Simulation summary

monoclinic ZrTiI4 (No. 8) by r2SCAN+D3(BJ) => mean spacing of the layers 7.367 Å
hexagonal Zr3Co2PtAl3 (No. 189) by optB88-vdW => density of states within about 0.4 eV of the Fermi level 0.605 states/eV per atom
monoclinic In2AlBSb4 (No. 8) by DFT-r2SCAN => lattice constant a 14.51 Å, lattice constant b 4.320 Å, lattice constant c 7.541 Å, density 5.375 g/cm³, mean distance to the nearest neighbour 2.530 Å, β of the conventional cell 99.53 °
mcbirneyite (Cu3V2O8), tellurium dopant on a vanadium site, 1 out of 4 by B3PW91 (remark: doubtful: the moment doesn't fit the electron count, so bands are partly filled on this k-mesh) => calculated widest gap near the Fermi level 1.819 eV, calculated gap between filled and empty levels 0.000 eV, net spin moment of the cell 4 μB, largest spin moment on one atom 0.732 μB; vs experimental value: undoped Cu3V2O8 (P-1): band gap = 2.18 eV (powder, diffuse reflectance)